Simulation summary

| compound | space group | experiment | theory | remark | volume [Å³/atom] |
|---|---|---|---|---|---|
| orthorhombic Cd3Zn2SeTe4 | F222 | - | PBEsol | - | 30 |
| cubic Zn3HgS4 | P-43m | - | Stillinger-Weber (force field) | - | 21 |
| tetragonal Sr2CuO4 | I4/mmm | - | PBE | - | 14 |
| tetragonal dimanganese boride | I4/mcm | volume 9.29 Å³/atom (diffraction) | PBE | doubtful | 9 |